Simulation summary

compound & symmetry & system & measured & functional & remark & result \\
\hline
BiGeSbSe$_{4}$ & R3m, No. 160 & - & - & rVV10 & without LO-TO splitting & ω$_{max}$(Γ) 193 1/cm \\
Y$_{2}$TeS & R$\bar{3}$m, No. 166 & - & - & HSE06 hybrid DFT & - & wavenumber of the lowest-lying optical phonon at the Brillouin zone centre (negative if imaginary) 120.1 1/cm \\
WTi$_{3}$Si$_{2}$Ge$_{2}$ & Pmmm, No. 47 & - & - & MS1 & - & calculated bandgap energy 0.00 eV \\
H5NBr2 & Imm2 & on the lattice of H5NCl2 & - & rVV10 & without LO-TO splitting & ω$_{max}$(Γ) 3172 1/cm \\
B2 RuAl & Pm-3m & -4.5% uniaxial strain along [111], other dimensions held & - & CHGNet 0.3.0 (machine-learned potential) & - & strain energy 25.54 meV/atom; σ (uniaxial, tension positive) -15.10 GPa \\
mercury zinc selenide HgZnSe$_{2}$ & P$\bar{4}$m2, No. 115 & - & - & N12-SX & - & calculated bandgap energy 0.85 eV \\
chromium tin oxide CrSnO$_{2}$ & P6$_{3}$/mmc, No. 194 & (11$\bar{2}$0) in-plane biaxial strain of +0.75% & - & r2SCAN meta-GGA & - & strain along the (11$\bar{2}$0) plane normal -0.595 % \\
In$_{2}$O$_{3}$ (indium oxide) & C2/m, No. 12 & uniaxial [100] strain of +3% & unstrained In2O3 (R-3c): volume = 12.61 Å³/atom (diffraction) & HSE06 hybrid DFT & - & mean atomic volume 12.4 Å³/atom \\
Ca$_{3}$SiO & Imma, No. 74 & (001) in-plane biaxial strain of +2% & - & r2SCAN meta-GGA & - & strain energy 7.397 meV/atom; mean in-plane stress σ$_{∥}$ (positive = tensile) 2.763 GPa \\
Sr2NiCu & R3m & - & - & r2SCAN meta-GGA & - & mean atomic volume 29.9 Å³/atom \\
cesium zinc thallium fluoride CsZnTlF$_{4}$ & I4mm, No. 107 & uniaxial [001] strain of +3% & - & HSE06+BSE & - & lowest direct exciton binding energy 0.992 eV; energy of the first bright exciton 4.742 eV; real part of the complex refractive index at 589 nm with excitonic effects 1.821 \\
intermetallic Ca$_{2}$La$_{4}$CoNi$_{3}$ & Cm, No. 8 & (001) in-plane biaxial strain of +1% & - & PET-OMat-S (machine-learned potential) & - & wavenumber of the lowest-lying optical phonon at the Brillouin zone centre (negative if imaginary) 51.26 1/cm \\
B2 TiRu & - & [111] axis strained by -4.5%, remaining dimensions unchanged & - & DFT (PBEsol) & without LO-TO splitting & ω$_{max}$(Γ) 275 1/cm \\
Ta2Nb5 & I4/mmm & - & - & DFT (PBEsol) & - & calculated bandgap energy 0.00 eV \\
KB$_{3}$S$_{5}$ & P1, No. 1 & - & - & r2SCAN+D3(BJ) & - & static dielectric constant ε$_{0}$ 6.0 \\
Nb6InSn & Pm-3 & +2% uniaxial strain along [001], other dimensions held & - & HSE06 hybrid DFT & - & calculated bandgap energy 0.00 eV \\
cadmium zinc selenide CdZn$_{3}$Se$_{4}$ & R3m, No. 160 & +2.4% biaxial strain in (11$\bar{2}$0), no Poisson relaxation & - & Stillinger-Weber (force field) & without LO-TO splitting & ω$_{max}$(Γ) 315 1/cm \\
CrSbF$_{6}$ & R$\bar{3}$, No. 148 & - & - & r2SCAN meta-GGA & - & magnetic moment 0.38 μB/atom \\
magnesium cadmium fluoride MgCd$_{3}$F$_{8}$ & Immm, No. 71 & - & - & DFT-LDA & - & E$_{f}$ -2.56 eV per atom \\
Cd2ZnO3 & Cc & at 10 GPa & - & DFT (PBEsol) & - & wavenumber of the lowest-lying optical phonon at the Brillouin zone centre (negative if imaginary) 66.63 1/cm \\
TiNbSi2 & C2/m & - & - & PET-MAD-S 1.6 (machine-learned potential) & - & mean atomic volume 15.2 Å³/atom \\
TaNbAsP & Imm2, No. 44 & - & - & r2SCAN meta-GGA & doubtful & bulk resistivity at room temperature 23.7 micro-ohm cm \\
Mg$_{2}$SiO$_{4}$ (magnesium orthosilicate) & Cmc2$_{1}$, No. 36 & - & Mg2SiO4 (forsterite, Pnma): formation enthalpy = -2173 kJ/mol, or -3.2174 eV/atom (298.15 K) & DFT-LDA & doubtful: it includes the strain energy of another functional's geometry & E$_{f}$ -3.09 eV per atom \\
intermetallic Au$_{2}$AgZn & R$\bar{3}$m, No. 166 & - & - & MACE-MPA-0 (machine-learned potential) & - & mean atomic volume 17.3 Å³/atom \\
PbSn$_{3}$Se$_{2}$S$_{2}$ & Cmmm, No. 65 & - & - & r2SCAN meta-GGA & - & S–neighbour distance averaged over the 6 closest atoms 2.981 Å \\
ZrWSeTe$_{3}$ & P3m1, No. 156 & - & - & r2SCAN+rVV10 & - & D$_{calc}$ 7.554 g/cm^3; average nearest-neighbor distance 2.746 Å; lattice constant a 3.673 Å; c-axis length 13.87 Å; W-site bond length averaged over the 6 nearest neighbours 2.749 Å \\
strontium phosphide SrP$_{4}$ & P2$_{1}$/c, No. 14 & - & - & PET-OMAD-S (machine-learned potential) & - & E$_{f}$ -0.47 eV per atom \\
intermetallic YScAg$_{4}$ & Cmmm, No. 65 & - & - & DFT (PBEsol) & - & bulk elastic modulus 96 GPa \\
ZrGeO$_{4}$ (zirconium germanate) & Cmmm, No. 65 & (001) in-plane biaxial strain of -3% & unstrained ZrGeO4 (I41/a): volume = 10.41 Å³/atom (diffraction) & rigid-ion Morse (force field) & - & mean atomic volume 10.6 Å³/atom \\
strontium indium phosphide SrInP & P3m1, No. 156 & same cell size and shape as SrInAs & - & DFT (PBEsol) & without LO-TO splitting & ω$_{max}$(Γ) 218 1/cm \\
MnP-type platinum monogermanide & Pnma, No. 62 & (001) in-plane biaxial strain of -1.5% & - & DFT (PBEsol) & - & wavenumber of the lowest-lying optical phonon at the Brillouin zone centre (negative if imaginary) 56.20 1/cm \\
Nb2W5 & R-3m & +1% biaxial strain in the (0001) plane & - & HSE12s & doubtful: differences from other cells or methods may come from unequal k-meshes, smearings or other settings & mean in-plane stress σ$_{∥}$ (positive = tensile) 2.956 GPa \\